In experiments on Ga2O3 (R-3c), the band gap is 5.1 eV (α, corundum). With PBE0@PBE, we obtain for alpha-Ga2O3 a computed width of the largest electronic gap close to E_F of 5.269 eV and a computed energy gap between occupied and unoccupied states of 5.269 eV.
With DFT-r2SCAN, we obtain for a neutral Br-on-Cl antisite (site 1 of 3) in Tl5RbCl5Br (Pmmm) (24-atom cell) a computed width of the largest electronic gap close to E_F of 2.908 eV and a computed energy gap between occupied and unoccupied states of 2.908 eV.
With vdW-DF-cx, we obtain for a Sb dopant on a Cd site (site 2 of 4) in Cd4Mg2Se3Te3 (P3m1, trigonal) (substituted fraction x = 1/12) (remark: doubtful: the moment doesn't fit the electron count, so bands are partly filled on this k-mesh) a computed width of the largest electronic gap close to E_F of 0.879 eV and a computed energy gap between occupied and unoccupied states of 0.000 eV.
Calculations on ScGa5N6 (R3, rhombohedral) with PBE0 yield a computed width of the largest electronic gap close to E_F of 4.150 eV and a computed energy gap between occupied and unoccupied states of 4.150 eV.
In experiments on WS2 (layered van der Waals crystal, P63/mmc), the band gap is 1.4 eV (300 K, ionic liquid-gated ambipolar transistor transfer curves). Calculations on a Cl dopant on a S site in 2H-WS2 (P63/mmc, hexagonal) (+2% biaxial strain in the (0001) plane, 1/16 doping) with LDA (VWN) yield a computed width of the largest electronic gap close to E_F of 0.463 eV and a computed energy gap between occupied and unoccupied states of 0.000 eV.
With DFT-PBEsol, we obtain for a neutral Ca-on-Zn antisite in BiZnCaF (P4/nmm, tetragonal) (32-atom supercell) a computed width of the largest electronic gap close to E_F of 0.305 eV and a computed energy gap between occupied and unoccupied states of 0.305 eV.
Calculations on a S dopant on a Se site in SnGe2SeTe2 (P3m1, trigonal) (substituted fraction x = 1/4) with DFT-HSE06 yield a computed width of the largest electronic gap close to E_F of 0.495 eV and a computed energy gap between occupied and unoccupied states of 0.495 eV.
In the lab, undoped InSe (γ, R3m) shows a band gap of 1.29 eV. Calculations on Hg substituting for In (site 2 of 2) in gamma-InSe (R3m) (1 in 14) with vdW-DF yield a computed width of the largest electronic gap close to E_F of 0.254 eV and a computed energy gap between occupied and unoccupied states of 0.000 eV.